First-principles data

- Pa2Rb2Te5 (space group Cmce, #64): HSE06 calculated smallest valence-to-conduction band separation at the same k-point 0.52 eV
- C12H28N6NiS2 (space group P-1, #2): HSE06 calculated smallest valence-to-conduction band separation at the same k-point 4.86 eV
- AsO5PuTl (space group C2/c, #15): r2SCAN+U calculated smallest valence-to-conduction band separation at the same k-point 1.45 eV, calculated band gap in the presence of spin-orbit coupling 1.39 eV
- IO3Rb (space group R3m, #160): GW (G₀W₀@r2SCAN) calculated smallest valence-to-conduction band separation at the same k-point 5.12 eV, quasiparticle renormalization factor Z at the VBM 0.79, spectral weight of the quasiparticle peak at the CBM 0.82, calculated band gap in the presence of spin-orbit coupling 4.90 eV, calculated minimum direct band gap with spin-orbit coupling 4.90 eV [expt.: band gap = 4.0 eV (powder)]